DFT results

Hf2ZrSr3O9 (Cmmm) | MACE-MPA-0 (machine-learned potential) | cell volume per atom 14.4 A^3/atom
CSi3 (R3m) | GGA-PBEsol | cell volume per atom 14.4 A^3/atom
Si2N2O (Cmc21) | PET-OMat-S+D3(BJ) (machine-learned potential) | cell volume per atom 11.9 A^3/atom [experimental value: volume = 11.70 Å³/atom (diffraction)]
Na5LiC6 (Imm2) | GGA-PBEsol | cell volume per atom 16.6 A^3/atom
CuLaSrO4 (I4mm) | LDA | cell volume per atom 12.5 A^3/atom
CdCl2-type cobalt chloride | r²SCAN+rVV10 | cell volume per atom 20.5 A^3/atom [experimental value: volume = 21.09 Å³/atom (diffraction)]
Al8AuCuCo2Mn4 (Fmmm) | PET-OMat-S (machine-learned potential) | cell volume per atom 13.2 A^3/atom
L10 FeNi (P4/mmm) | EAM (force field) | cell volume per atom 10.3 A^3/atom [experimental value: volume = 11.49 Å³/atom (diffraction)]
GeSn2Si3N8 (Pm) | r²SCAN | cell volume per atom 12.6 A^3/atom
In2Mg2Ba4SiGe3 (Fmm2) | PET-MAD-S 1.6 (machine-learned potential) | cell volume per atom 31.1 A^3/atom
BAlIn2Sb2As2 (Amm2) | r²SCAN | cell volume per atom 25.9 A^3/atom
NiK2As2 (Cmcm) | r²SCAN | cell volume per atom 26.4 A^3/atom [experimental value: volume = 26.32 Å³/atom (diffraction)]
CoCdF4 (Cmmm) | MACE-MPA-0 (machine-learned potential) | cell volume per atom 14.3 A^3/atom
Cu2BaO2 (I4_1/amd) | GGA-PBE | cell volume per atom 17.0 A^3/atom [experimental value: volume = 16.48 Å³/atom (diffraction)]
CaZrPt6 (P4/mmm) | GGA-PBE | cell volume per atom 16.9 A^3/atom
NbW (Cmmm) | MACE-MPA-0 (machine-learned potential) | cell volume per atom 17.0 A^3/atom